Computed values

| crystal | symmetry | method | calculated VBM–CBM gap [eV] | measured |
|---|---|---|---|---|
| layered perovskite MoSr2O4 | I4/mmm, tetragonal | WC | 0.0 | band gap = 0 eV (a metal, no gap) |